Calculated properties

Crystal	Symmetry	System	Theory	Remark	Ionization energy [eV]	lab value
GaIn$_3$SSe$_3$	#6	2D sheet, N = 2 layers	PBE0@PBE	doubtful	6.23	-
ordered Mg$_{0.5}$Cd$_{0.5}$Se (11$\bar{2}$0) surface	#160	10.8 Å thick film	r²SCAN+rVV10	-	6.20	-
Ge$_5$Si (010) surface	#44	H-passivated thin film, t = 12.1 Å	WC	-	4.31	-
ordered SnSe$_{0.25}$S$_{1.75}$	-	2D sheet	PBE	doubtful	6.47	-
bismuth selenide (100) surface	#62	11.7 Å thick film	HSE06@PBE	-	5.58	-
perovskite lanthanum lutetium oxide (100) surface	-	11.8 Å thick film	LDA	-	5.63	-
PdPtSe2S2	-	sheet	r2SCAN	-	5.49	-
wulfenite (PbMoO4)	I41/a	(001) surface, 15.4 Å film	r²SCAN+rVV10	-	7.18	-
BiSb$_3$Te$_6$	#8	2D sheet, N = 2 layers	PBE+D4	-	4.63	-
rock-salt ZnO	Fm-3m	(001) surface, 8.5 Å film	PBE+D3(BJ)	-	5.08	ZnO (P63mc): ionisation energy 7.82 eV (photoemission threshold)
wurtzite cadmium selenide (10$\bar{1}$0) surface	#186	14.8 Å thick film	HSEsol	-	6.23	CdSe (P63mc): ionisation energy 6.65 eV
gallium phosphide	-	thin (11$\bar{2}$0)-oriented layer, ≈8 Å thick, P → As substitution at the outermost P sites	PBE+D3	-	5.23	-
lithium hydroxide	#129	2D sheet, N = 2 layers	PBE+D3(BJ)	-	4.99	-
SnZrF6	P2/c	sheet, 2 layers	LDA	-	6.58	-
GaAlAsSb	R3m	(11-20) surface, 4.1 Å film	PBE	-	5.16	-
ordered Sc$_{0.5}$Ga$_{0.5}$N (11$\bar{2}$0) surface	#166	9.3 Å thick film	LDA	-	4.30	-
γ-GaSe	R3m	sheet, 1 layer	PBE+D3(BJ)	-	5.85	GaSe (P-6m2): ionisation energy 5.4 eV (ultraviolet photoemission in ultrahigh vacuum)
W2Se3Te	C2/m	sheet, 2 layers	HSE06@PBE	-	4.72	-
CCsN (010) surface	#38	8.6 Å thick film	PBEsol	-	5.67	-
Al$_3$As$_2$Sb (010) surface	#44	12.4 Å thick film	HSEsol	-	5.32	-
GaAlP2	P3m1	(11-20) surface, 5.7 Å film	PBEsol	-	5.74	-
rock-salt lead telluride (110) surface	#225	13.7 Å thick film	HSE06@PBE	-	4.92	PbTe (Fm-3m): ionisation energy 4.9 eV (photoemission threshold)
In3P2Sb	I-4m2	(100) surface, 6.5 Å film	PBE	-	4.72	-
ordered Cd$_{0.5}$Zn$_{0.5}$Se (11$\bar{2}$0) surface	#156	6.2 Å thick film	PBEsol	-	5.86	-
alpha-sodium disulfide (10$\bar{1}$0) surface	-	4.4 Å thick film	PBE	-	3.33	-
Mo$_3$S$_4$Se$_2$	#1	2D sheet, number of layers: 1	LDA	-	5.91	-
GeSi3	C2/m	(100) surface, 6.3 Å film, hydrogen-capped	HSE06@PBE	-	5.18	-
zirconia	-	thin (001)-oriented layer, ≈14 Å thick, O → S substitution at the outermost O sites	PBE	-	6.84	-
BiSbSeTe$_2$	#160	2D sheet, N = 2 layers	PBE+D3(BJ)	doubtful	4.83	-
cadmium iodide	-	2D sheet	HSE06	-	7.11	-
GeBiSbTe4	R3m	2D form, 1L	HSE06	doubtful	5.28	-
cubic aluminum nitride (110) surface	#216	9.3 Å thick film	PBEsol	-	5.73	AlN (P63mc): ionisation energy 9.5 eV (air-exposed epitaxial film, unchanged after sputter and anneal, synchrotron ARUPS)